Calculated properties

- luzonite-type InGa3P4 (P-43m): r2SCANh total magnetic moment per atom 0.0 Bohr magnetons per atom
- AgCO2 (silver oxalate) (P21/c): r2SCAN average volume per atom 12 A^3/atom [experimental value: volume = 12.44 Å³/atom (300 K, diffraction)]
- SbSe2 (C2/m): HSE06 theoretical direct band gap 1.29 eV, bandgap calculated with spin–orbit coupling (SOC) 1.14 eV
- Zr4Ge5As (Cmcm): r2SCAN crystal density 7.13 g cm⁻³, crystal binding energy relative to isolated atoms 5.28 eV per atom, density of states at the Fermi level 0.275 per eV per atom
- CsSn3Se6 (P-31m): r2SCAN+rVV10 average volume per atom 34 A^3/atom
- Ti2TaO2N (11-21) (P-6m2): r2SCAN workfunction 3.7 eV
- KNbSe2 (P63/mmc), (0001) surface: r2SCAN+rVV10 (remark: may be polar) surface energy γ 1.1 J m⁻²
- Zn3Ge5Re4O6N10 (R3m): PBEsol modulus of rigidity (G) 119 GPa, Young's modulus of elasticity 306 GPa
- V2TeO7 (P212121): r2SCAN average volume per atom 16 A^3/atom
- Hf2Zr5B4N4 (R3m), no spin: r2SCAN crystal density 8.40 g cm⁻³, crystal binding energy relative to isolated atoms 7.13 eV per atom, density of states at the Fermi level 0.409 per eV per atom
- BaPt63 (Fm-3m): r2SCAN bulk modulus 245 GPa
- Ag5Pd2In5(SO4)12 (P2/m): HSE06 (remark: the magnetic order is undecided) total magnetic moment per atom 0.0 Bohr magnetons per atom
- BiW2S4Cl2F (P1): r2SCAN crystal density 5.69 g cm⁻³, E_compound − E_competing phases 49 meV per atom, crystal binding energy relative to isolated atoms 4.50 eV per atom
- SrCoAl4 (Pmma): r2SCAN total magnetic moment per atom 0.0 Bohr magnetons per atom
- YSbO3 (R-3): HSE06 theoretical direct band gap 4.78 eV
- Nb3MoTe2 (P4mm): rev-vdW-DF2 formation enthalpy -0.2 eV per atom
- Sc5Te4Se4 (C2/m): r2SCAN+rVV10 crystal density 5.06 g cm⁻³, E_compound − E_competing phases 78 meV per atom, crystal binding energy relative to isolated atoms 4.80 eV per atom, density of states at the Fermi level 0.24 per eV per atom
- CuGa3As2Se2 (P-4m2): r2SCAN bulk modulus 71 GPa
- OsInGaAl (Pmn21): r2SCAN+rVV10 crystal density 8.68 g cm⁻³, E_compound − E_competing phases 82 meV per atom, crystal binding energy relative to isolated atoms 4.75 eV per atom
- SrHf2ZrN4 (P2/m): r2SCAN modulus of rigidity (G) 153 GPa, Young's modulus of elasticity 371 GPa
- SrCaBiTaO6 (P21): r2SCAN average volume per atom 14 A^3/atom
- Ti25Mo5N29 (P4): r2SCAN bulk modulus 300 GPa
- Ti7MoN8 (Cmmm): r2SCAN E_compound − E_competing phases 30 meV per atom, density of states at the Fermi level 0.38 per eV per atom
- CsPd2Si2 (001) (I4/mmm): r2SCAN surface energy γ 0.3 J m⁻²
- Li2SO4 (lithium sulfate) (Fd-3m): r2SCAN crystal density 2.97 g cm⁻³, E_compound − E_competing phases 97 meV per atom, crystal binding energy relative to isolated atoms 4.44 eV per atom [experimental value: Li2SO4 (P21/c): density = 2.22 g/cm³ (298 K)]
- Mg8Ni15RhO24 (Cm): r2SCAN+U formation enthalpy -1.8 eV per atom
- Nb(S2)(P2S6) (Cmce): HSE06 theoretical band gap 2.2 eV
- LiAlZr6I12 (10-11) (R-3): r2SCAN+rVV10 surface energy γ 0.2 J m⁻²
- Be3B2O3N2 (R3m), (10-11) surface: r2SCAN (remark: may be polar) surface energy γ 2.1 J m⁻²
- Nb2Mo4C5 (10-1) (C2/m): r2SCAN surface energy γ 1.7 J m⁻²
- Li3In17N18 (Pm), interstitial Cu: r2SCAN (remark: may include the filling of a band) Eb of one added Cu atom -0.48 eV
- Sr32Mg15SiP32 (Cm): LAK total magnetic moment per atom 0.0 Bohr magnetons per atom